Calculated properties

1. monoclinic Al2Se2Te2Zn (#5), Si substitutional on Al (site 1 of 2), 10% Si-doped: PBE+D3(BJ) (remark: doubtful: the moment doesn't fit the electron count, so bands are partly filled on this k-mesh) M_tot per cell 0.778 μ_B, largest local spin magnetic moment μ_spin 0.125 μ_B
2. tetragonal AgAuCu2Sn2 (100) (#107), 8.2 Å slab: PBE+D3(BJ) WF 4.26 eV
3. tetragonal Ge3LaRh (#107): r2SCAN electronic density of states near the Fermi level (within about 0.2 eV) 0.312 states/eV per atom
4. Al4P3As (Cm), (010) surface, 7.9 Å film: HSE06@PBE IP 6.09 eV
5. AlAs: MS2 volume per atom 23.0 Å³ per atom; vs expt.: volume = 22.67 Å³/atom (diffraction)
6. rock-salt HgTe (#225): r2SCAN electronic density of states near the Fermi level (within about 0.4 eV) 0.485 states/eV per atom
7. hexagonal ordered Mo0.5W0.5S2 (#187), neutral S vacancy defect (next to 3 Mo), biaxially strained by +1.6% in the (0001) plane, cell of 24 atoms: LDA calculated energy separation between the highest filled and lowest empty states 0.035 eV
8. NbTiO4 (I-4m2), (100) surface, 7.9 Å film: optB86b-vdW+U WF 3.90 eV
9. tetragonal Ge2HfO8Zr (#82): mBJ calculated largest energy gap near the Fermi level 5.518 eV, calculated energy separation between the highest filled and lowest empty states 5.518 eV
10. tetragonal C2NTi2V (#107): PBEsol electronic density of states near the Fermi level (within about 0.2 eV) 0.425 states/eV per atom
11. monoclinic HfO8Ti2Zr (#8): MACE-MPA-0+D3(BJ) (machine-learned potential) volume per atom 13.1 Å³ per atom
12. Li4H8O4IBr2Cl (Pm): PBEsol ΔEf -1.35 eV/atom
13. orthorhombic F4MgNi (100) (#65), 13.2 Å slab: PBE EA 6.56 eV
14. rhombohedral ordered CdSe0.25Te0.75 (11-20) (#160), 4.6 Å slab: PBE EA 3.60 eV
15. hexagonal C2NbV (#187): RPBE (remark: doubtful: it includes the strain energy of another functional's geometry) ΔEf -0.11 eV/atom
16. wurtzite MgTe (#186), neutral Cu at an interstitial site, biaxially strained by -0.75% in the (0001) plane, cell of 36 atoms: B3LYP (remark: doubtful) M_tot per cell 1 μ_B